Benchmark for Th2FeB10 (Pbam)

### Volume
| source | value | notes |
|---|---|---|
| r²SCAN | 10.16 Å³/atom | calculated |
| expt. | 10.19 Å³/atom | diffraction |